Na3VOS3 (Cmc21): calculated and measured properties

Volume. Calculations give 20.6 Å³/atom with r2SCAN+rVV10, 21.02 Å³/atom with DFT (r2SCAN), 21.78 Å³/atom with DFT (PBE) and 21.32 Å³/atom with hybrid DFT (HSE06). Measurements give 21.35 Å³/atom (diffraction) and 21.18 Å³/atom (diffraction).